Calculations on CoV2O4 (Fd-3m) with DFT-r2SCAN yield a heat of formation of -2.26 eV per atom. With DFT-r2SCAN, we obtain for monoclinic F2IrO2 (Cc) a ρ of 6.99 g cm⁻³, an E_compound − E_competing phases of 74 meV atom⁻¹ and an atomization energy per atom of 3.99 eV per atom. Calculations on orthorhombic AlMoO4 (Cmmm) with r2SCAN+U yield a magnetization M of 0.00 μB/atom. Calculations on LiCaCuF6 (R-3) with DFT-r2SCAN yield a ρ of 3.37 g cm⁻³, an E_compound − E_competing phases of 48 meV atom⁻¹ and an atomization energy per atom of 4.25 eV per atom. With r2SCAN+rVV10, we obtain for orthorhombic CuLuPbTe3 (Cmcm) a ρ of 8.21 g cm⁻³, an E_compound − E_competing phases of 24 meV atom⁻¹ and an atomization energy per atom of 4.02 eV per atom. With DFT-r2SCAN, we obtain for triclinic F3LiMn (P-1) a heat of formation of -2.97 eV per atom. Calculations on hexagonal AlHfNi (P-62m) (no spin) with DFT-PBE yield a computed Eg of 0.00 eV. Calculations on CeTa2Si2N (P4/mmm) with DFT-PBE yield a heat of formation of -0.84 eV per atom. With DFT-r2SCAN, we obtain for hexagonal GdHgPd (P-62m) a shear elastic modulus of 25 GPa and an E of 68 GPa. With r2SCAN+U+rVV10, we obtain for tetragonal Cl3NW (P4_2nm) a magnetization M of 0.00 μB/atom. Calculations on rhombohedral AlF6Hg3O2 (R-3m) with r2SCAN+rVV10 yield an average volume per atom of 12.9 Å³/atom. Calculations on ZnIn2Te4 (I-4) with r2SCAN+rVV10 yield a computed Eg^dir of 1.37 eV. Experiment gives it a smallest direct gap of 1.87 eV (reflectivity). With DFT-HSE06, we obtain for monoclinic Al2MgS4 (Pc) a computed Eg^dir of 4.87 eV. Experiment gives Al2MgS4 (Pnma) an optical gap of 4.33 eV (at 13 K, by optical absorption, on a single crystal). Calculations on orthorhombic Ag3InTe4Tl2 (Pmn2_1) with DFT-PBEsol yield a computed Eg^dir of 0.34 eV. Calculations on Na2Si3O7·H2O (P21/c) with DFT-r2SCAN yield a r2SCAN electronic dielectric constant of 2.27. Calculations on rhombohedral BaO6Pb2W (R-3) with HSEsol yield a computed Eg^dir of 3.47 eV, a ρ of 8.71 g cm⁻³ and an E_compound − E_competing phases of 132 meV atom⁻¹. Calculations on hexagonal LiSb5U3 (P6_3/mcm) with r2SCAN+rVV10 yield a ρ of 9.76 g cm⁻³, an E_compound − E_competing phases of -30 meV atom⁻¹, an atomization energy per atom of 4.36 eV per atom and a density of states at the Fermi level of 0.81 per eV per atom. With DFT-r2SCAN, we obtain for AlGdO3 perovskite an average volume per atom of 10.4 Å³/atom. In the lab, it shows a volume of 10.38 Å³/atom (295 K, diffraction). Calculations on PmRhIn5 (P4/mmm) with DFT-r2SCAN yield a heat of formation of -0.58 eV per atom. With r2SCAN+U, we obtain for monoclinic LiO2V (C2/m) an average volume per atom of 8.9 Å³/atom. Calculations on monoclinic K2O12Sr2W3 (C2) with DFT-r2SCAN yield a heat of formation of -2.60 eV per atom. Calculations on trigonal BaBi2Sr2 (P-3m1) (temperature: 300) with Boltzmann equation in PET-MAD, on a structure that the potential relaxed and DFT didn't yield an average phonon thermal conductivity at room temperature from Boltzmann transport with an ML potential of 1.31 W m⁻¹ K⁻¹, a highest principal lattice thermal conductivity at room temperature from the Peierls–Boltzmann equation with a machine-learned force field of 1.36 W m⁻¹ K⁻¹, a κL along the lowest-κ direction at room temperature (MLIP, BTE) of 1.28 W m⁻¹ K⁻¹, a lattice thermal conductivity anisotropy ratio κ_max/κ_min at room temperature (BTE, machine-learned potential) of 1.06, an isotropic average of κl at room temperature in the absence of isotopic disorder (MLFF-based Boltzmann transport calculation) of 1.31 W m⁻¹ K⁻¹ and a mode-averaged relative phonon linewidth ⟨Γ/ω⟩ (MLFF + BTE, 300 K) of 2.1 %. With DD-r2SCANH with spin-orbit coupling, we obtain for hexagonal Bi2O12Pb3Si3 (P6_3/m) a bandgap difference (lowest direct − fundamental, DD-r2SCANH) of 0.19 eV. With rev-vdW-DF2, we obtain for tetragonal AsBe2KSe (I4mm) an average volume per atom of 19.5 Å³/atom.